[PET-MAD-S 1.6 (machine-learned potential)] diamond cubic tin, uniaxially strained by -1.5% along [111]: atomic volume = 35.3 Å³ per atom; vs lab value: unstrained Sn (Fd-3m): volume 34.19 Å³/atom (diffraction)
[rev-vdW-DF2] rhombohedral Cd₄SeSnTe₄ (R3m): atomic volume = 27.8 Å³ per atom
[PBE+D3(BJ)] orthorhombic BaCaH₄ (Pmn2₁): atomic volume = 14.9 Å³ per atom
[DFT (PBEsol)] Li4NbO4 (I4/m), +1% biaxial strain in the (001) plane: atomic volume = 10.7 Å³ per atom
[PET-OMat-S (machine-learned potential)] T2-B₂SiV₅, -1% equibiaxial strain in (001): atomic volume = 11.1 Å³ per atom; vs lab value: unstrained B2SiV5 (I4/mcm): volume 11.38 Å³/atom (diffraction)
[DFT-LDA] monoclinic Ge₃PtRu₃Si (Pm): atomic volume = 14.4 Å³ per atom
[DFT (PBE)] orthorhombic lanthanum tantalate (Cmc2₁), -3.6% equibiaxial strain in (001): atomic volume = 13.6 Å³ per atom; vs lab value: unstrained LaTaO4 (Cmc21): volume 13.61 Å³/atom (diffraction)
[PET-OMAD-S (machine-learned potential)] orthorhombic silica (P2₁2₁2₁): atomic volume = 14.9 Å³ per atom; vs lab value: volume 15.57 Å³/atom (diffraction)